{"formula": "boron thiophosphate (BPS4)", "sg": "No. 82", "experiment": "BPS4 (alloy, Ibam): band gap = 3.3 eV (UV-vis-NIR spectroscopy)", "xc": "HSE06@PBE", "theoretical direct gap E_g,dir [eV]": 3.275}
{"formula": "AlBP2", "sg": "No. 156", "case": "+1% biaxial strain in the (11-20) plane", "xc": "DFT-PBE", "theoretical direct gap E_g,dir [eV]": 1.126}
{"formula": "K2S", "sg": "Fm-3m", "case": "at 1.5 GPa", "xc": "DFT-PBEsol", "theoretical direct gap E_g,dir [eV]": 2.836}
{"formula": "In2GaP3", "sg": "No. 119", "case": "on the lattice of In2AlP3", "xc": "HSE06@PBE", "theoretical direct gap E_g,dir [eV]": 1.567}
{"formula": "ScInN2", "sg": "No. 122", "xc": "PBE0", "theoretical direct gap E_g,dir [eV]": 4.174}
{"formula": "tetragonal rutile stannic oxide", "case": "+4.5% biaxial strain in the (001) plane, other dimensions held", "experiment": "unstrained SnO2 (tetragonal, P42/mnm): band gap = 3.6 eV", "xc": "HSE06@PBE", "theoretical direct gap E_g,dir [eV]": 1.946}
{"formula": "BN", "sg": "F-43m", "case": "+2% biaxial strain in the (110) plane", "experiment": "BN (hexagonal (layered), P63/mmc): smallest direct gap = 6.42 eV (film, 300 K, photocurrent excitation spectroscopy)", "xc": "PBE+D3", "theoretical direct gap E_g,dir [eV]": 8.238}
{"formula": "zinc-blende BeSe", "sg": "F-43m", "case": "-0.75% biaxial strain in the (001) plane", "experiment": "unstrained BeSe (zincblende, F-43m): smallest direct gap = 5.5 eV (direct gap at zone centre)", "xc": "GW (G0W0@PBE)", "theoretical direct gap E_g,dir [eV]": 5.789}
{"formula": "rock-salt CaTe", "sg": "Fm-3m", "case": "+2% biaxial strain in the (001) plane, other dimensions held", "xc": "PBE+D3(BJ)", "theoretical direct gap E_g,dir [eV]": 2.556}
{"formula": "6H-silicon carbide", "sg": "No. 186", "case": "started as P63mc", "experiment": "SiC (cubic, F-43m): smallest direct gap = 6.0 eV (300 K)", "xc": "GFN1-xTB (tight binding)", "theoretical direct gap E_g,dir [eV]": 2.961}
{"formula": "KNa2CuO2", "sg": "No. 107", "case": "at 8 GPa", "xc": "DFT-HSE06", "theoretical direct gap E_g,dir [eV]": 3.902}
{"formula": "cubic aluminium phosphide", "experiment": "smallest direct gap = 3.62 eV", "xc": "PBE+D3(BJ)", "theoretical direct gap E_g,dir [eV]": 3.346}
{"formula": "SnGeO4", "sg": "No. 65", "xc": "HSE06@PBE", "theoretical direct gap E_g,dir [eV]": 2.761}
{"formula": "BeZnS2", "sg": "P3m1", "case": "+3% uniaxial strain along [0001], other dimensions held", "xc": "GW (G0W0@PBE)", "theoretical direct gap E_g,dir [eV]": 4.245}
{"formula": "lithium indium selenide (LiInSe2)", "sg": "No. 166", "experiment": "LiInSe2 (orthorhombic, Pna21): band gap = 2.86 eV (direct)", "xc": "HSE06@PBE", "theoretical direct gap E_g,dir [eV]": 1.792}
{"formula": "GaBP2", "sg": "No. 156", "case": "+2% biaxial strain in the (0001) plane", "xc": "GW (G0W0@PBE)", "theoretical direct gap E_g,dir [eV]": 1.576}